DFT results

HfWTi2Si4 (Pm) (+3% biaxial strain in the (010) plane) was studied in r2SCAN, where its lattice parameter a equals 5.157 Å, its b-axis lattice constant equals 3.590 Å, its c-axis length equals 6.699 Å, its ρ_calc equals 7.637 g/cc, its average nearest-neighbor distance equals 2.498 Å and its minimum first-shell distance around W equals 2.590 Å. Within r2SCAN+D3(BJ), SnHfSe2Te2 (Pm) (+2.4% biaxial strain in the (100) plane, other dimensions held) is found to have an E_strain of 11.32 meV atom⁻¹ and a mean in-plane stress σ∥ (positive = tensile) of 2.428 GPa. Within PBE, HgRbF3 (Pm-3m) (+3% biaxial strain in the (001) plane, other dimensions held) is found to have an average nearest-neighbor distance of 2.542 Å, a minimum first-shell distance around F of 2.313 Å and a maximum distance from F to its first-shell neighbors of 2.382 Å. Within r2SCAN, SnPbF2Br2 (P4mm) (on the lattice of PbSnF2Cl2) is found to have an electron effective mass m* of 0.38 m_e. SnCsClIBr (P4/mmm) (-1.2% uniaxial strain along [100]) was studied in PET-OMAD-S (machine-learned potential), where its V/N equals 39 Å³/atom. Within optB88-vdW, monoclinic Nb6C5 is found to have a density of electronic states g(E) within roughly 0.4 eV on either side of the Fermi level of 0.345 states/eV per atom. CuAgTi2 (P4mm) (+1.5% biaxial strain in the (001) plane, other dimensions held) was studied in PBE, where its computed electronic band gap equals 0.0 eV. ZrCdY2O6 (P2_1/c) (-1.5% uniaxial strain along [100]) was studied in PBE, where its V/N equals 14 Å³/atom. Within r2SCAN, Ga3InP3As (P3m1) is found to have a Debye temperature (elastic) of 372.8 K. Within PBEsol, In4MgP4O (P-43m) is found to have a V/N of 20 Å³/atom. Within PET-OMat-S (machine-learned potential), PdCo2Fe (P4/mmm) is found to have a VRH shear modulus G of 76.87 GPa, a Young's modulus (Voigt–Reuss–Hill average) of 200.3 GPa, a second-order elastic constant C11 of 234.1 GPa, a second-order elastic constant C12 of 157.1 GPa, a second-order elastic constant C13 of 134.3 GPa and a second-order elastic constant C33 of 211.7 GPa. GaS (R-3m) was studied in r2SCANh, where its computed electronic band gap equals 2.4 eV. When GaS (3-layer polytype, R-3m) is measured, the band gap is 2.55 eV (film, room-temperature photoluminescence). Within LDA, Ga4PAsSb2 (I-4) (on the lattice of In4PAsSb2) is found to have an average nearest-neighbor distance of 2.612 Å and a mean distance between the gallium site and the 4 closest atoms of 2.686 Å. Sn2GeSi7 (Cm) (-2% biaxial strain in the (010) plane) was studied in PBE, where its hole effective mass mh* harmonically averaged over directions equals 0.189 m_e, its E_strain equals 9.778 meV atom⁻¹ and its mean in-plane stress σ∥ (positive = tensile) equals -3.369 GPa. Within PET-MAD-S 1.6 (machine-learned potential), IrAsS (Pmn2_1) is found to have a bulk modulus K of 152 GPa. Within HSE06, a 2D sheet of magnesium oxide (MgO) is found to have an E_vac − E_VBM of 6.0 eV. Within PBEsol, AgIn4AuSn4 (C2) is found to have a lattice parameter a of 6.429 Å, a b-axis lattice constant of 11.99 Å, a c-axis length of 6.363 Å, a ρ_calc of 8.387 g/cc, an average nearest-neighbor distance of 2.841 Å and an interaxial angle β in the conventional cell of 90.16 °. Within MACE-MPA-0+D3(BJ) (machine-learned potential), Cu6Hg3As4S12 (R3) (-1.5% uniaxial strain along [0001]) is found to have an E_strain of 0.989 meV atom⁻¹ and a stress along the uniaxial loading direction (positive for tension) of -1.036 GPa. A 2D sheet of MoSeTe (+4.8% biaxial strain in its plane) was studied in HSEsol (remark: doubtful), where its conduction band minimum below the vacuum level equals 4.7 eV. rhombohedral aluminum carbide (+1.5% biaxial strain in the (0001) plane) was studied in r2SCAN, where its hole effective mass mh* harmonically averaged over directions equals 0.734 m_e, its E_strain equals 6.738 meV atom⁻¹ and its mean in-plane stress σ∥ (positive = tensile) equals 6.356 GPa. NbTaLuLaO8 (P2) (+2% biaxial strain in the (010) plane, other dimensions held) was studied in PBEsol (remark: doubtful), where its electron effective mass m* equals 2.66 m_e. Within MEAM (force field), iron (Fe) (I4/mmm) (-3% biaxial strain in the (100) plane) is found to have a V/N of 11 Å³/atom. When unstrained Fe (Im-3m) is measured, the volume is 11.64 Å³/atom (10 K, diffraction). Within LAK, spinel iron chromium sulfide is found to have a computed electronic band gap of 0.0 eV. HfGe4SiN8 (R3m) (+1.6% biaxial strain in the (10-10) plane, other dimensions held) was studied in SevenNet-0 (machine-learned potential), where its E_strain equals 8.489 meV atom⁻¹ and its mean in-plane stress σ∥ (positive = tensile) equals 7.762 GPa. Within LDA, GeSnO4 (Cmmm) is found to have a V/N of 10 Å³/atom. Within r2SCAN, Ga3ScN4 (P-6m2) (at 3 GPa) is found to have a computed electronic band gap of 1.4 eV. Within PET-OMAD-S (machine-learned potential), MoTa3Se6 (R3) is found to have a frequency of the lowest Γ-point optical mode (negative values denote imaginary frequencies) of 88.79 cm^-1. Within PBE, Li2CdMn3O8 (R-3m) (+3% biaxial strain in the (11-20) plane, other dimensions held) is found to have an average nearest-neighbor distance of 1.940 Å, a minimum first-shell distance around O of 1.886 Å and a maximum distance from O to its first-shell neighbors of 1.978 Å. Fe2BiTiO6 (R3) was studied in PW91, where its magnetic moment per atom equals 0.0 μB/atom. niobium oxide diiodide (NbOI2) (C2) was studied in LDA (remark: doubtful), where its computed electronic band gap equals 0.5 eV. When NbOI2 (C2) is measured, the optical gap is 1.74 eV (nanostructure, 100 nm, optical absorption). FeZnLi2F7 (Ima2) was studied in PBE+U, where its formation energy per atom equals -2.8 eV per atom. Within PET-OMAD-S (machine-learned potential), HfSnSiO6 (P2) (+3% uniaxial strain along [010]) is found to have a V/N of 20 Å³/atom.